Simulation summary

compound, space group, case, theory, remark, result, experimental value
V3Co, Pm-3n, -, PET-OMat-S (machine-learned potential), -, formation energy -0.18 eV/atom, -
tetragonal HfVN2, No. 123, ferromagnetic order, SCAN, doubtful, formation energy -1.64 eV/atom, -
orthorhombic WNb2ReS8, No. 25, "(001) biaxial strain, ε = -1%", GFN1-xTB (tight binding), doubtful: it relaxed to a cell whose proportions differ from the given one's by over 8%, volume 15.8 Å³/atom, -
SiNiGe, P63/mmc, -, DFT (PBEsol), -, formation energy 0.28 eV/atom, -
GaN, -, -, DFT (PBE), -, lattice constant a 3.219 Å; lattice constant c 5.244 Å; density 5.909 g/cm³; mean distance to the nearest neighbour 1.968 Å; shortest distance from Ga to another atom 1.968 Å, "a = 3.189, c = 5.186 Å (wurtzite, single crystal, 5e+19 carriers per cm³, 298 K, platelets grown at high pressure, high free-electron concentration, X-ray diffraction), density = 6.15 g/cm³ (wurtzite, 300 K)"
orthorhombic InF3, No. 62, -, HSE06@PBE, -, computed band gap 5.41 eV, InF3 (R-3c): band gap = 8.2 eV
tetragonal GaGeSbSe4, No. 119, P = 1.5 GPa, PW91, -, density of states within about 0.2 eV of the Fermi level 0.283 states/eV per atom, -
tetragonal Mn2FeZnC, No. 123, -, MACE-MPA-0 (machine-learned potential), -, elastic constant C44 79.53 GPa; Poisson's ratio (Hill average) 0.265; longitudinal speed of sound in a polycrystal 6.273 km/s; transverse speed of sound in a polycrystal 3.548 km/s; elastic Debye temperature 520.6 K, -
hexagonal Ta5NbN6, No. 174, -, LAK, -, density of states within about 0.4 eV of the Fermi level 0.087 states/eV per atom, -
CoNi2Si6, I4/mmm, at 1.5 GPa, DFT (PBEsol), -, density of states within about 0.2 eV of the Fermi level 0.147 states/eV per atom, -
monoclinic In4AlP4As, No. 8, -, PBEsol+D3, -, volume 24.8 Å³/atom, -
monoclinic WMoSe2Te2, No. 6, under uniaxial strain of +2% in the [100] direction, DFT (PBE), -, computed band gap 0.00 eV, -
monoclinic Pd3In2Bi2, No. 12, -, SevenNet-0 (machine-learned potential), -, formation energy -0.39 eV/atom, -
trigonal Ga4SeS3, No. 156, "(0001) biaxial strain, ε = -0.8%", HSE06@PBE, -, computed smallest direct gap 2.360 eV, -
orthorhombic LaSO, No. 64, -, r2SCAN0, -, computed smallest direct gap 4.108 eV, -
rhombohedral SiC, No. 166, -, DFT (PBEsol), -, lattice constant a 3.080 Å; lattice constant c 15.96 Å; density 3.047 g/cm³; mean distance to the nearest neighbour 1.751 Å, SiC (phase not stated): density = 3.21 g/cm³ (pore-free)
cubic KNbCl6, No. 216, "(001) biaxial strain, ε = +2.4%", GW (G0W0 from PBE), -, computed smallest direct gap 4.177 eV, -
tetragonal Mg3PdNi8, No. 115, -, SevenNet-l3i5 (machine-learned potential), -, volume 13.0 Å³/atom, -
cubic KLaHf2O6, No. 225, -, HSE06@PBE, -, computed band gap 4.88 eV, -
trigonal YGaN2, No. 156, "(0001) biaxial strain, ε = -2.4%", hybrid DFT (HSE06), -, computed smallest direct gap 2.618 eV, -
thortveitite-type Y2Si2O7, -, under uniaxial strain of +0.5% in the [001] direction, MACE-MPA-0 (machine-learned potential), -, volume 13.5 Å³/atom, "unstrained Y2Si2O7 (C2/m): volume = 12.92 Å³/atom (280 K, diffraction)"
rhombohedral LaScB2O6, No. 148, under uniaxial strain of +0.75% in the [11-20] direction, vdW-DF-C09, doubtful, hole mass (harmonic mean over directions) 1.792 m_e, -
orthorhombic InB3N4, No. 44, P = 3 GPa, DFT-LDA, -, density of states within about 0.2 eV of the Fermi level 0.061 states/eV per atom, -
monoclinic Zr3TiSiAl3, No. 6, -, DFT (PBE), -, computed band gap 0.00 eV, -
orthorhombic ScTaO4, No. 65, -, DFT (PBEsol), -, volume 11.8 Å³/atom, -
cubic SrTiO3, Pm-3m, -, DFT (PBE), -, hole mass (harmonic mean over directions) 1.168 m_e, -
PdTe2, P-3m1, at 1.5 GPa, DFT (PBE), -, "resistivity times mean free path, ρλ (in the basal plane) 12.44 10⁻¹⁶ Ω m²; resistivity times mean free path, ρλ (along c) 14.13 10⁻¹⁶ Ω m²", -
tetragonal CdZnO2, No. 123, -, MACE-MPA-0 (machine-learned potential), -, lowest optical phonon at the zone centre (negative if imaginary) -99.30 cm⁻¹, -
trigonal Sn5Ge11, No. 156, -, PET-OMat-S (machine-learned potential), -, formation energy 0.05 eV/atom, -
monoclinic HgZn2O3, No. 5, -, DFT (PBE), -, mean distance from the Hg site to its 4 nearest neighbours 2.283 Å, -
hexagonal InFeO3, -, -, PW91, -, computed band gap 0.00 eV, -
hexagonal Ba5Bi3, No. 193, -, DFT (PBEsol), -, volume 43.6 Å³/atom, -